r²SCAN run on body-centered cubic gold finished: cell volume per atom = 18 Å3/atom; vs measured: Au (Fm-3m): volume 16.88 Å³/atom (293 K, diffraction)
HSE run on BaO2 (barium dioxide) (space group #63), -1.2% uniaxial strain parallel to [010] finished: calculated energy band gap = 4.2 eV
HSE12s run on 1T-titanium(IV) selenide, -2.4% uniaxial strain parallel to [1-100] finished: calculated energy band gap = 0.0 eV; vs measured: unstrained TiSe2 (1T, normal state (1x1x1), P-3m1): band gap 0.07 eV (300 K, earlier equilibrium experiments)
r²SCAN run on Mg3CdS4 (space group #215), -0.75% uniaxial strain parallel to [001] finished: E_strain = 0.138 meV per atom, applied uniaxial stress (σ > 0 for tension) = -0.223 GPa
HSE run on Ca3Mg2Cu2As4 (space group #164) finished: ΔEf = -1.0 eV/atom
SOGGA11 run on CaHfIr (space group #129) finished: calculated energy band gap = 0.0 eV
HSE run on wurtzite magnesium telluride finished: calculated energy band gap = 3.3 eV; vs measured: band gap 3.49 eV (β, wurtzite, direct)
GGA-PBEsol run on Ir4Sn7Pb (space group #215) finished: ΔEf = -0.2 eV/atom
PET-OMAD-S (machine-learned potential) run on C15 NbCr2 finished: polycrystalline P-wave velocity = 5.048 km s⁻¹, polycrystalline transverse sound velocity = 1.592 km s⁻¹, θD from elastic constants = 226.6 K; vs measured: Debye temperature 453.9 K (from elastic constants, from measured elastic moduli)
HSE run on KRb3In4Pb2Sn2 (space group #107) finished: calculated energy band gap = 0.0 eV
SevenNet-l3i5 (machine-learned potential) run on B11 TiCu, +3% isotropic strain within the (110) plane finished: E_strain = 17.27 meV per atom, mean biaxial stress (tension positive) = 6.107 GPa
revTPSS run on CaSnSb2O8 (space group Cmmm) (remark: doubtful: it includes the strain energy of another functional's geometry) finished: ΔEf = -1.8 eV/atom
LDA run on Rb2VF4 (space group #139), +1% biaxial strain in (001), no Poisson relaxation finished: largest on-site spin moment = 2.589 Bohr magnetons
GGA-PBEsol run on CaAs2O6 (space group C2/m) (remark: doubtful) finished: calculated lowest direct bandgap = 3.079 eV
GGA-PBEsol run on Y2In2AlN5 (space group #166) finished: bulk modulus = 183 GPa
HSE run on MgPbSeS (space group #1) finished: calculated energy band gap = 2.3 eV
r²SCAN run on LaZrCo2Si2 (space group #164), -3% isotropic strain within the (0001) plane finished: density of electronic states g(E) within roughly 0.2 eV on either side of the Fermi level = 0.844 states/eV per atom, E_strain = 21.55 meV per atom, mean biaxial stress (tension positive) = -6.166 GPa
PET-OMat-S (machine-learned potential) run on ZrIrPtZn (space group I-4m2) finished: bulk modulus = 185 GPa
r²SCAN run on BaPd2Sn2 (space group #12), +2.4% [100] uniaxial strain, lateral dimensions fixed finished: density of electronic states g(E) within roughly 0.2 eV on either side of the Fermi level = 0.517 states/eV per atom, E_strain = 3.087 meV per atom, applied uniaxial stress (σ > 0 for tension) = 1.624 GPa
GGA-PBEsol run on CrRh4 (space group #139) finished: density of electronic states g(E) within roughly 0.2 eV on either side of the Fermi level = 1.184 states/eV per atom, arithmetic mean of the Voigt and Reuss shear moduli = 163.6 GPa, VRH Young's modulus = 413.0 GPa, elastic constant C11 = 555.0 GPa, elastic constant C12 = 119.6 GPa, elastic constant C13 = 198.4 GPa
r²SCAN run on Ca2AlC4 (space group #139) finished: density of electronic states g(E) within roughly 0.2 eV on either side of the Fermi level = 0.521 states/eV per atom
HSE run on FrCs3I4 (space group #65) finished: θD from elastic constants = 87.39 K
optB88-vdW run on Sc2Ni2Zn (space group #71) (remark: doubtful: it includes the strain energy of another functional's geometry) finished: ΔEf = -0.6 eV/atom
LDA run on In3P2As (space group #156) (remark: doubtful: the result may owe much to the strain of another method's geometry) finished: calculated energy band gap = 0.0 eV
GGA-PBEsol run on Cs4ZnP2 (space group #166) finished: elastic constant C33 = 33.89 GPa, elastic constant C44 = 4.49 GPa, largest normal-mode wavenumber at the simulation cell's Brillouin-zone center = 409.0 cm^-1, ν_VRH = 0.299, polycrystalline P-wave velocity = 2.487 km s⁻¹, polycrystalline transverse sound velocity = 1.332 km s⁻¹
r2SCAN+D3(BJ)-ATM run on NaCuSe (space group Cmcm), at 8 GPa finished: calculated lowest direct bandgap = 2.157 eV
HSE run on BeCdGeTe4 (space group #82) finished: cell volume per atom = 31 Å3/atom
OFR2 run on Al4Sb3As (space group #221) finished: ΔEf = 0.0 eV/atom
HSE run on RhPt5 (space group #65), +3% isotropic strain within the (010) plane finished: calculated energy band gap = 0.0 eV
r²SCAN run on AgAu5In2 (space group #139) finished: wavenumber of the lowest-lying optical phonon at the Brillouin zone centre (negative if imaginary) = 12.61 cm^-1
MS2 run on VTa3Nb2C3 (space group #156) (remark: doubtful) finished: density of electronic states g(E) within roughly 0.2 eV on either side of the Fermi level = 0.304 states/eV per atom
r²SCAN run on ZrGe2C3 (space group Imm2) finished: average electron effective mass = 0.35 m₀